First-principles data

PBE gives iridium palladium nickel silicide (IrPdNi2Si4) (space group Pm, no. 6) (remark: doubtful: it includes the strain energy of another functional's geometry) a formation energy of -0.5 eV per atom.
r2SCAN predicts that cubic spinel cadmium indium oxide has a formation energy of -1.7 eV per atom.
RPBE gives Ga2NP (space group P3m1, no. 156) a formation energy of -0.2 eV per atom.
PBE gives ordered Hg0.5Mg0.5Se (space group P3m1, no. 156) a formation energy of -0.7 eV per atom.
PBEsol predicts that Zr2AlN MAX phase has a formation energy of -1.2 eV per atom.
PET-OMat-S (machine-learned potential) gives Ag3In3N2Bi2 (space group P4mm, no. 99) a formation energy of 0.5 eV per atom.
rVV10 gives ordered Sn0.625Ge0.375O (space group P4mm, no. 99) (P4mm configuration, 50% heteroatomic pairs) a formation energy of -1.3 eV per atom.
PBEsol+D3(BJ)-ATM predicts that In2GaAlS6 (space group P-6m2) has a formation energy of -0.8 eV per atom.
PBE gives vanadium iron germanide (V6FeGe) (space group Pm-3, no. 200) a formation energy of -0.2 eV per atom.
WC predicts that yttrium scandium gallium nitride (YScGaN3) (space group Imm2, no. 44) (remark: doubtful: it includes the strain energy of another functional's geometry) has a formation energy of -1.5 eV per atom.
LAK predicts that SrZrO3 (space group Amm2) has a formation energy of -3.6 eV per atom. As measured, SrZrO3 (Pnma) has a formation enthalpy of -422.6 kcal/mol (298 K).
AM05 predicts that NaSn2As2 (space group R-3m) (remark: doubtful: it includes the strain energy of another functional's geometry) has a formation energy of -0.2 eV per atom.
PET-OMAD-S (machine-learned potential) predicts that indium aluminum nitride (In2AlN3) (space group P-3m1, no. 164) has a formation energy of -0.2 eV per atom.
SevenNet-l3i5 (machine-learned potential) gives PdCoNi6 intermetallic (space group R-3m, no. 166) a formation energy of 0.1 eV per atom.
r2SCAN gives rutile germanium oxide (space group P42/mnm, no. 136) (remark: doubtful: it includes the strain energy of another functional's geometry) a formation energy of -1.8 eV per atom. As measured, GeO2 (P42/mnm) has a formation enthalpy of -580.1 kJ/mol (298.15 K).
PBE gives TaSiC2 (space group P63mc, no. 186) a formation energy of 0.1 eV per atom.
PET-MAD-S 1.6 (machine-learned potential) predicts that In3GaAsSb3 (space group Pmm2) has a formation energy of -0.2 eV per atom.
PET-OMAD-S (machine-learned potential) gives Mg3Zn3S5Se (space group P3m1, no. 156) a formation energy of -1.0 eV per atom.
optB88-vdW predicts that AuCuSn2 intermetallic (space group P3m1, no. 156) (remark: doubtful: it includes the strain energy of another functional's geometry) has a formation energy of -0.1 eV per atom.
PBE gives ordered Ga0.625Al0.375N (space group Cm, no. 8) (Cm configuration, 50% heteroatomic pairs) a formation energy of -0.8 eV per atom.
PBEsol predicts that silicon dioxide (SiO2) (space group Ima2, no. 46) has a formation energy of -2.9 eV per atom. In the lab, SiO2 (α quartz, P3121) shows a formation enthalpy of -911 kJ/mol (298.15 K).
LDA predicts that lead calcium zirconium oxide (PbCaZr2O6) (space group P4/mmm, no. 123) (remark: doubtful: it includes the strain energy of another functional's geometry) has a formation energy of -3.2 eV per atom.
LDA gives ScBP2 (space group P3m1) a formation energy of -0.3 eV per atom.
RPBE predicts that ordered Cd0.5Zn0.5O (space group P3m1, no. 156) has a formation energy of -1.3 eV per atom.
LDA gives TiSiC2 (space group P3m1) a formation energy of -0.1 eV per atom.
PBEsol predicts that ordered In0.25Ga0.75Sb0.5P1.5 (space group P-4m2, no. 115) has a formation energy of 0.0 eV per atom.
rev-vdW-DF2 predicts that B2NP (space group P-6m2, no. 187) has a formation energy of 0.1 eV per atom.
PBE predicts that MoNi3Ge2Si2 (space group Pm, no. 6) has a formation energy of -0.2 eV per atom.
PBEsol predicts that lead zirconium tin oxide (Pb2ZrSnO6) (space group Pmm2, no. 25) has a formation energy of -2.0 eV per atom.
r2SCAN predicts that HfCo2GeSi4 (space group Pm, no. 6) (remark: doubtful: it includes the strain energy of another functional's geometry) has a formation energy of -0.2 eV per atom.
PBE predicts that magnesium mercury zinc selenide (MgHgZnSe3) (space group P3m1, no. 156) (remark: doubtful: it includes the strain energy of another functional's geometry) has a formation energy of -0.5 eV per atom.
LDA gives zirconium vanadium ruthenium silicide (Zr2VRu3Si3) (space group Amm2, no. 38) (remark: doubtful) a formation energy of -0.8 eV per atom.